{"formula": "AgNi", "sg": "R-3m", "xc": "EAM (force field)", "cell volume per atom [Å^3/atom]": 14.6}
{"formula": "WMoO5", "sg": "I4mm", "case": "under 10 GPa", "xc": "PET-OMAD-S (machine-learned potential)", "cell volume per atom [Å^3/atom]": 15.9}
{"formula": "CuAu-ordered Ga0.5In0.5P", "sg": "P-4m2", "case": "under 1.5 GPa", "xc": "GFN1-xTB (tight binding)", "cell volume per atom [Å^3/atom]": 23.6}
{"formula": "α-germanium telluride", "sg": "R3m", "xc": "optB88-vdW", "cell volume per atom [Å^3/atom]": 28.5, "observed": "GeTe (Fm-3m): volume 27.27 Å³/atom (diffraction)"}
{"formula": "ScLuSi2O7", "sg": "C2", "case": "+0.8% (010) biaxial strain", "xc": "MACE-MPA-0 (machine-learned potential)", "cell volume per atom [Å^3/atom]": 12.4}
{"formula": "TiZr2Hf2N5", "sg": "Immm", "case": "-1% (010) biaxial strain", "xc": "GGA-PBEsol", "cell volume per atom [Å^3/atom]": 11.0}
{"formula": "CrNbS2Se2", "sg": "P3m1", "xc": "optB88-vdW", "cell volume per atom [Å^3/atom]": 19.8}
{"formula": "aluminum antimonide (AlSb)", "xc": "GGA-PBEsol", "cell volume per atom [Å^3/atom]": 29.3, "observed": "volume 28.86 Å³/atom (diffraction)"}